Crystal & Space group & System & Theory & Remark & Result & measured \\
\hline
ordered In₁.₅Ga₀.₅O₃ & No. 146 & +1.2% biaxial strain in the (11-20) plane & PET-MAD-S 1.6 (machine-learned potential) & - & E(ε) − E(0) 2.811 meV/atom; mean biaxial stress (tension positive) 3.155 GPa & - \\
SnHfO4 & Cmmm & - & AM05 & - & mean atomic volume 12.4 A^3/atom & - \\
BaSe₂ & No. 139 & - & PBE+D3(BJ) & - & computed lowest direct band-gap energy E_dir 1.058 eV & - \\
ordered Ba₀.₅Sr₀.₅TiO₃ & No. 225 & - & GLLB-SC & - & m_e* 0.76 m_e & - \\
CuAg₂Mn₉O₁₆ & No. 21 & - & DFT-r2SCAN & - & net magnetic moment μ 1.21 μB/atom & - \\
AlYO₃ & No. 167 & - & DFT-PBEsol & - & mean atomic volume 10.1 A^3/atom & AlYO3 (P63/mmc): volume 12.34 Å³/atom (diffraction) \\
PbSiCSn & P3m1 & - & MS2 & - & density of states within about 0.2 eV of the Fermi energy 0.303 states/eV per atom; Fermi-surface average of v_F 8.030 10⁵ m/s & - \\
VSe2 & - & sheet, +0.8% biaxial strain in its plane & DFT-HSE06 & not the ground state; doubtful & net magnetic moment μ 0.33 μB/atom & - \\
scheelite-type TcAgO₄ & - & at 3 GPa & DFT-r2SCAN & - & unit-cell edge length a 5.199 Å; unit-cell parameter c 11.42 Å; density 5.808 g/cm^3; mean distance to the closest neighbouring atom 1.846 Å; average nearest-neighbor distance at the 8-coordinate Ag site 2.478 Å & TcAgO4 (I41/a) at ambient pressure: a = 5.303, c = 11.81 Å (100 K, diffraction) \\
AlCuCo & No. 156 & - & MACE-MPA-0 (machine-learned potential) & - & compression modulus 137 GPa & - \\
NiAg2Al3 & P4/mmm & - & RPBE & - & computed band-gap energy 0.00 eV & - \\
Al₄Mg & No. 166 & - & PBE+D3(BJ) & - & density of states within about 0.2 eV of the Fermi energy 0.423 states/eV per atom & - \\
LaYRu4As4 & C2/m & - & MACE-MPA-0 (machine-learned potential) & without LO-TO splitting & maximum zone-center phonon frequency (no LO-TO splitting) 253 cm^-1 & - \\
ordered Cd₀.₅Zn₀.₅In₂O₄ & No. 216 & at 20 GPa & DFT-PBEsol & - & mean atomic volume 11.9 A^3/atom & - \\
ordered Hf₀.₆Zr₀.₄N & No. 166 & +1% uniaxial strain along [1-100] & PET-OMAD-S (machine-learned potential) & - & mean atomic volume 11.6 A^3/atom & - \\
WMoSe4 & - & sheet, -0.8% biaxial strain in its plane & optB86b-vdW & - & m_e* 0.52 m_e & - \\
TiWO₄ & No. 65 & - & DFT-PBEsol & - & mean atomic volume 10.7 A^3/atom & - \\
Ca₃CSe & No. 221 & - & PET-OMat-S (machine-learned potential) & - & mean atomic volume 24.3 A^3/atom & - \\
Li2S3 & Cmc21 & - & DFT-PBEsol & - & static dielectric constant 10.8 & - \\
pyrochlore Ti₂Lu₂O₇ & - & -1% biaxial strain in the (001) plane & DFT-PBEsol & - & mean atomic volume 10.9 A^3/atom & - \\
MoTiGe₂Si₂ & No. 5 & +2.4% biaxial strain in the (100) plane, other dimensions held & r2SCAN+rVV10 & - & density of states within about 0.2 eV of the Fermi energy 0.405 states/eV per atom & - \\
InGaAlN3 & Cc & - & PET-OMAD-S (machine-learned potential) & - & Voigt–Reuss–Hill shear modulus 85.52 GPa; aggregate Young's modulus Y (VRH) 219.3 GPa & - \\
Sn₂HfS₅Se & No. 156 & - & PBE+D3(BJ) & - & m_e* 0.48 m_e & - \\
TiSiO₄ & No. 216 & - & DFT-PBE & without LO-TO splitting & maximum zone-center phonon frequency (no LO-TO splitting) 1053 cm^-1 & - \\